Computed values

## tetragonal LaRu2Si2N (space group I4/mmm, #139), +3% uniaxial strain along [110]
HSE06 results
D(E) averaged from about 0.2 eV below to about 0.2 eV above E_F: 0.112 states/eV per atom
strain energy E_s: 9.004 meV/atom
σ (uniaxial, tension positive): 5.937 GPa

## orthorhombic ordered Cd0.5Zn0.5Se0.5Te0.5 (space group Pmm2, #25), +2% biaxial strain in the (001) plane
PBEsol on HSE06 bands+SOC results
isotropic average of the electron mobility at T = 300 K: 840.2 cm²/Vs
mean μ_e in the strained plane at 300 K: 835.4 cm²/Vs
cross-plane electron mobility (normal to the strained plane, 300 K): 849.7 cm²/Vs
hole mobility μ_h at 300 K (averaged over directions): 102.9 cm²/Vs
in-plane averaged hole mobility μ_h (strained plane, T = 300 K): 118.7 cm²/Vs
hole mobility μ_h normal to the plane of strain at 300 K: 71.37 cm²/Vs

## BaPb2N2 (space group P-3m1)
LDA results
remark: without LO-TO splitting
highest optical phonon frequency at Γ: 469 1/cm

## tetragonal Zr4PtCu (space group I422, #97)
MACE-MPA-0 (machine-learned potential) results
C44: 29.17 GPa
Hill-averaged Poisson ratio: 0.413
aggregate compressional wave velocity V_P: 4.165 km/s
transverse sound velocity v_t of the polycrystalline aggregate: 1.604 km/s
θ_D^el: 199.3 K

## tetragonal ordered Si0.5Ge0.5 (space group P4_322, #95)
Tersoff (force field) results
V/N: 21.3 Å³ per atom

## tetragonal AuAgCu2 (space group I4/mmm, #139)
EAM (force field) results
remark: without LO-TO splitting
highest optical phonon frequency at Γ: 208 1/cm

## monoclinic ordered SrMgAgSi1.5Ge0.5 (space group C2, #5)
HSE03 results
D(E) averaged from about 0.2 eV below to about 0.2 eV above E_F: 0.202 states/eV per atom

## cubic Ba3MgN (space group Pm-3m, #221)
PET-MAD-S 1.6 (machine-learned potential) results
lowest zone-center optical phonon frequency (negative if imaginary): -111.4 1/cm

## V4WOs (space group Cmmm)
LDA results
D(E) averaged from about 0.2 eV below to about 0.2 eV above E_F: 0.485 states/eV per atom

## orthorhombic Zr2Pt (space group Immm, #71)
HSE06 results
V/N: 19.8 Å³ per atom

## trigonal Ti2V3S4Se6 (space group P3m1, #156)
rVV10 results
C13: 17.44 GPa
C33: 45.74 GPa
C44: 13.84 GPa
largest on-site spin moment: 1.049 μ_B
Hill-averaged Poisson ratio: 0.242

## monoclinic ordered ZnSiP1.5Sb0.5 (space group C2, #5)
mTASK results
calculated smallest direct gap: 1.836 eV

## 3R-tantalum diselenide, +3% shear strain between [1-100] and [11-20]
rVV10 results
D(E) averaged from about 0.2 eV below to about 0.2 eV above E_F: 0.842 states/eV per atom
average v_F: 2.517 10⁵ m/s
strain energy E_s: 3.230 meV/atom
tangential stress: 1.475 GPa

## monoclinic ordered Ba0.25Sr0.5Ca0.25Se (space group P2/m, #10), -1% uniaxial strain along [100]
PET-OMAD-S+D3(BJ) (machine-learned potential) results
lowest zone-center optical phonon frequency (negative if imaginary): 60.17 1/cm

## tetragonal NaLi2N (space group I-4m2, #119)
PBEsol results
Voigt–Reuss–Hill shear modulus: 13.87 GPa
VRH Young's modulus: 36.52 GPa

## rhombohedral Sr6Ca2N4Se (space group R3m, #160)
HSE06 results
lattice constant a: 7.766 angstrom
c: 19.95 angstrom
ρ: 3.543 g/cc
mean nearest-neighbor separation: 2.567 angstrom
minimum distance from Ca to its nearest neighbors: 2.460 angstrom
longest Ca bond length in the first coordination shell: 2.685 angstrom

## L12 Ni3Mn (space group Pm-3m, #221), on the lattice of Ni3Pd
HSE06 results
remark: without LO-TO splitting
highest optical phonon frequency at Γ: 240 1/cm

## rhombohedral CoAl4 (space group R-3m, #166)
HSE06 results
magnetic moment: 0.29 μB/atom

## orthorhombic ordered W0.5Mo0.5C (space group Pmm2, #25)
r²SCAN results
lattice constant a: 2.828 angstrom
unit-cell parameter b: 2.911 angstrom
c: 5.043 angstrom
ρ: 12.15 g/cc
mean nearest-neighbor separation: 2.192 angstrom

## hexagonal ordered LaCuSb0.5P0.5 (space group P-6m2, #187)
PBEsol results
ρ(300 K): 94.0 micro-ohm cm

## orthorhombic strontium lutetium oxide (space group Cmcm, #63)
PBEsol results
remark: without LO-TO splitting
highest optical phonon frequency at Γ: 610 1/cm

## monoclinic Mg2HfO4 (space group C2/m, #12)
SCAN results
calculated energy band gap: 4.39 eV

## tetragonal VZrCN (space group I4_1md, #109), on the lattice of VNbCN
optB88-vdW results
D(E) averaged from about 0.2 eV below to about 0.2 eV above E_F: 0.565 states/eV per atom

## hexagonal barium disilicide (space group P6/mmm, #191)
r²SCAN results
remark: without LO-TO splitting
highest optical phonon frequency at Γ: 428 1/cm
lab value: BaSi2 (orthorhombic, Pnma): highest zone-centre phonon 486 cm⁻¹ (film, Raman microscopy)